Simulation summary

## ZrPd₆In [P4/mmm]
LDA results
density of states within about 0.2 eV of the Fermi energy: 0.380 states/eV per atom

## Hf3Ge3N8 [R-3m], -1.5% biaxial strain in the (11-20) plane
r²SCAN results
length of lattice vector c: 15.11 Å
D_calc: 8.947 g/cm^3
average distance from each atom to its closest neighbor: 2.020 Å
minimum first-shell distance around Hf: 1.997 Å
maximum first-shell bond length around hafnium: 2.148 Å
ε⊥ (normal to the (112̄0) plane): 1.377 %

## TiHf₂Nb₃C₃ [R3], lattice parameters set to TiTa₂Nb₃C₃ values
r²SCAN results
calculated Eg: 0.00 eV

## Sc₂Zn₃Ge [R3̄m]
r²SCAN results
bulk resistivity at room temperature: 26.9 uOhm cm

## Au₂CdSiTe₄ [I4̄2m]
r²SCAN results
atomic volume: 30.9 Å^3/atom

## TiMo₅Si₄ [P4/mmm]
MACE-MPA-0 (machine-learned potential) results
G_VRH: 64.75 GPa
Young's modulus (Voigt–Reuss–Hill average): 175.3 GPa
stiffness matrix element C11: 318.6 GPa
stiffness matrix element C12: 144.0 GPa
stiffness matrix element C13: 149.7 GPa
stiffness matrix element C33: 279.1 GPa

## KNaPH [P3m1]
LDA results
remark: doubtful: it includes the strain energy of another functional's geometry
ΔEf: -0.37 eV/atom

## epsilon-Bi2O3 [Pccn], +3% biaxial strain in the (100) plane
MACE-MPA-0 (machine-learned potential) results
remark: doubtful: it relaxed to a cell whose proportions differ from the given one's by over 8%
strain energy per atom: 8.529 meV atom⁻¹
mean biaxial stress (tension positive): 2.141 GPa

## BaLaPt₂Bi₂ [P3̄m1]
PBEsol results
lowest q = 0 optical phonon frequency ν_opt (minus sign if imaginary): 29.74 cm⁻¹

## CsCdTlF₄ [I4mm], lattice parameters set to CsMgTlF₄ values
evGW0@r2SCAN results
calculated Eg: 6.01 eV

## LaTiAs₂ [R3̄m]
HSE06 results
density of states within about 0.2 eV of the Fermi energy: 0.479 states/eV per atom
avg. Fermi velocity vF: 4.938 10⁵ m/s

## HfTiNbGe [P4mm]
HSE06 results
stiffness matrix element C13: 97.93 GPa
stiffness matrix element C33: 218.4 GPa
stiffness matrix element C44: 73.74 GPa
Hill-averaged Poisson ratio: 0.341
polycrystalline longitudinal sound velocity: 4.736 km/s
polycrystalline transverse sound velocity: 2.325 km/s

## SnGeSc₂S₅ [R3m]
vdW-DF3-opt1 results
calculated Eg: 0.00 eV

## ordered CdS₀.₅Se₀.₅ [R3m], (0001) biaxial strain, ε = -3%
r²SCAN results
strain energy per atom: 15.03 meV atom⁻¹
mean biaxial stress (tension positive): -2.837 GPa

## SrAg2GaGe [Imm2]
PET-MAD-S 1.6 (machine-learned potential) results
G_VRH: 27.17 GPa
Young's modulus (Voigt–Reuss–Hill average): 70.96 GPa
Hill-averaged Poisson ratio: 0.306
polycrystalline longitudinal sound velocity: 3.775 km/s
polycrystalline transverse sound velocity: 1.997 km/s
elastic-constant Debye temperature TD: 238.2 K

## ZnLa2VO6 [R-3]
r2SCAN+D3(BJ) results
atomic volume: 11.9 Å^3/atom

## BaCaBiF [P4/nmm]
r²SCAN results
ΔEf: -2.22 eV/atom

## InGaP2 [Pmn21]
PBEsol results
remark: without LO-TO splitting
highest optical phonon frequency at Γ: 364 cm⁻¹
experiment: InGaP2 (alloy, F-43m): highest zone-centre phonon = 372 cm⁻¹ (infrared transmission)

## Cs₃LuBrCl₅ [P1]
PET-MAD-S 1.6 (machine-learned potential) results
lowest q = 0 optical phonon frequency ν_opt (minus sign if imaginary): 31.68 cm⁻¹

## PdCu3 [R-3m]
LDA results
atomic volume: 11.7 Å^3/atom
experiment: PdCu3 (P4/mmm): volume = 12.50 Å³/atom (diffraction)

## MgAl₂HfO₆ [R3]
HSE06 results
remark: doubtful
orientationally averaged effective hole mass (harmonic average): 1.085 m_0

## Sc₃N₂S [Immm]
PET-OMAD-S (machine-learned potential) results
atomic volume: 13.1 Å^3/atom

## SnGeSiO₆ [P312], (0001) biaxial strain, ε = -4.5%
SevenNet-l3i5 (machine-learned potential) results
atomic volume: 9.4 Å^3/atom

## ZrNb₂Pd₃Zn₆ [Imm2]
PBEsol results
bulk modulus: 155 GPa